{"formula": "BaAg2S2", "sg": "P-3m1", "xc": "GGA-PBEsol", "calculated energy band gap [eV]": 0.87}
{"formula": "tetragonal LaAg2Al2", "sg": "I4/mmm", "xc": "rev-vdW-DF2", "calculated energy band gap [eV]": 0.00}
{"formula": "tetragonal ordered LiIn0.5Ga0.5O2", "sg": "I-4", "xc": "GGA-PBEsol", "calculated energy band gap [eV]": 2.27}
{"formula": "BaRhAsO6", "sg": "P312", "xc": "LDA", "calculated energy band gap [eV]": 0.00}
{"formula": "trigonal W3VSi2C6", "sg": "P3m1", "case": "under 2.5 GPa", "xc": "HSE06", "calculated energy band gap [eV]": 0.00}
{"formula": "monoclinic ordered Mg0.5Zn0.5Hf0.5Ti0.5N2", "sg": "P2/m", "xc": "HSE06", "calculated energy band gap [eV]": 1.81}
{"formula": "half-Heusler ScPdSb", "sg": "F-43m", "xc": "GGA-PBEsol", "calculated energy band gap [eV]": 0.29, "experiment": "band gap = 0.23 eV"}
{"formula": "orthorhombic Rh5Ge3", "sg": "Cmmm", "xc": "HISS", "calculated energy band gap [eV]": 0.00, "experiment": "Rh5Ge3 (Pbam): band gap = 0 eV (a metal, no gap)"}
{"formula": "In2O3", "sg": "C2/m", "case": "on the lattice of Sc2O3", "xc": "r²SCAN", "calculated energy band gap [eV]": 1.85, "experiment": "unstrained In2O3 (Ia-3): band gap = 2.6 eV (298 K, indirect)"}
{"formula": "tetragonal Hf2Zr8CuAu", "sg": "I4/mmm", "xc": "HSE06", "calculated energy band gap [eV]": 0.00}
{"formula": "monoclinic ordered Sn0.25Si0.375Ge0.375", "sg": "Pm", "case": "uniaxially strained by +2% along [001], zero transverse strain", "xc": "r2SCAN+rVV10", "calculated energy band gap [eV]": 0.00}
{"formula": "cubic BeZn3Te4", "sg": "P-43m", "case": "under biaxial strain of +0.75% in the (111) plane", "xc": "mBJ", "calculated energy band gap [eV]": 2.61}
{"formula": "Ba4SSe3", "sg": "R-3m", "case": "on the lattice of Pb4SSe3", "xc": "HSE06", "calculated energy band gap [eV]": 2.37}
{"formula": "rhombohedral MgHf2C", "sg": "R-3m", "xc": "HSEsol", "calculated energy band gap [eV]": 0.00}
{"formula": "trigonal CaInP", "sg": "P3m1", "xc": "HSE06", "calculated energy band gap [eV]": 0.86}
{"formula": "Rb6Au4BrCl", "sg": "I4/mmm", "xc": "HSE06", "calculated energy band gap [eV]": 1.18}